Simulation summary

At the LDA level, Se substituting for O (3-fold site) in Bi12SnO20 [I23] (1 in 20) shows a calculated widest gap near the Fermi level of 1.965 eV and a calculated gap between filled and empty levels of 1.965 eV. In experiments on undoped Bi12SnO20 (I23), the band gap is 2.86 eV (powder, 295 K, diffuse reflectance). At the HSE06 level, a neutral H interstitial in FrLiPo [No. 129] (24-atom simulation cell) shows a calculated widest gap near the Fermi level of 1.519 eV, a calculated gap between filled and empty levels of 0.000 eV, a net spin moment of the cell of 1 μB and a largest spin moment on one atom of 0.463 μB. At the PBEsol level, AuAgS4 [No. 13] shows a calculated widest gap near the Fermi level of 0.223 eV and a calculated gap between filled and empty levels of 0.223 eV. According to HSE06, In5GaP3As3 [Pm] has a calculated widest gap near the Fermi level of 0.800 eV and a calculated gap between filled and empty levels of 0.800 eV. According to WC, a neutral missing Cs atom in Cs2PdH2 [No. 139] (25-atom simulation cell) has a calculated widest gap near the Fermi level of 1.480 eV and a calculated gap between filled and empty levels of 0.000 eV. According to HSE06, an I-for-S substitution in ordered Cs2S0.5Se0.5 [No. 166] (1 in every 4 substituted) (remark: doubtful) has a calculated widest gap near the Fermi level of 2.080 eV and a net spin moment of the cell of 1 μB. At the HSE06 level, a Ca-for-Sr substitution in SrSnO3 [No. 74] (1 in every 6 substituted) shows a calculated widest gap near the Fermi level of 3.529 eV and a calculated gap between filled and empty levels of 3.529 eV. Measurements on undoped SrSnO3 (Pnma) find an optical gap of 4.1 eV (roughly, an indirect gap, at an unstated temperature). According to HISS, Al substituting for Ga (5-fold site) in KGa3 [F222] (1 in 18) has a calculated widest gap near the Fermi level of 0.601 eV and a calculated gap between filled and empty levels of 0.601 eV. According to DD-r2SCANH, ecandrewsite (ZnTiO3) has a calculated widest gap near the Fermi level of 5.041 eV and a calculated gap between filled and empty levels of 5.041 eV. In the lab, it shows a band gap of 3.06 eV. At the HSE06 level, a La-for-Ba substitution in BaCrS2 [No. 129] (1 in every 8 substituted) shows a calculated widest gap near the Fermi level of 1.086 eV, a calculated gap between filled and empty levels of 0.000 eV, a net spin moment of the cell of 1 μB and a largest spin moment on one atom of 3.855 μB. According to DD-PBE0, a neutral missing I atom (site 2 of 2) in K2ScTlI6 [No. 146] (30-atom simulation cell) has a calculated widest gap near the Fermi level of 2.950 eV, a calculated gap between filled and empty levels of 0.374 eV, a net spin moment of the cell of 1 μB and a largest spin moment on one atom of 0.625 μB. At the BEEF-vdW level, a S-for-O substitution (site 2 of 2) in monoclinic LaNbO4 (1 in every 16 substituted) shows a calculated widest gap near the Fermi level of 2.769 eV and a calculated gap between filled and empty levels of 2.769 eV. Experimentally, undoped LaNbO4 (monoclinic fergusonite, C2/c) has a band gap of 4.35 eV (powder, UV-vis diffuse reflectance). At the B1WC level, an As-for-Bi substitution in eulytite-type Bi4Ge3O12 (1 in every 8 substituted) shows a calculated widest gap near the Fermi level of 4.902 eV and a calculated gap between filled and empty levels of 4.902 eV. Measurements on undoped Bi4Ge3O12 (eulytite, I-43d) find a band gap of 4.1 eV (298 K, approximate value). At the r2SCAN level, an I-for-Cl substitution in CdBiS2Cl [No. 12] (1 in every 6 substituted) shows a calculated widest gap near the Fermi level of 2.166 eV and a calculated gap between filled and empty levels of 2.166 eV. At the MS0 level, Ba substituting for Cs in Cs2U2O7 [C2/m] (25% Ba) shows a calculated widest gap near the Fermi level of 1.787 eV and a calculated gap between filled and empty levels of 0.041 eV. At the HSE12s level, ordered Cd0.25Zn0.75O [No. 6] shows a calculated widest gap near the Fermi level of 2.278 eV and a calculated gap between filled and empty levels of 2.278 eV. In experiments on Cd0.25Zn0.75O (alloy, P63mc), the band gap is 2.46 eV (film, near-band-edge luminescence).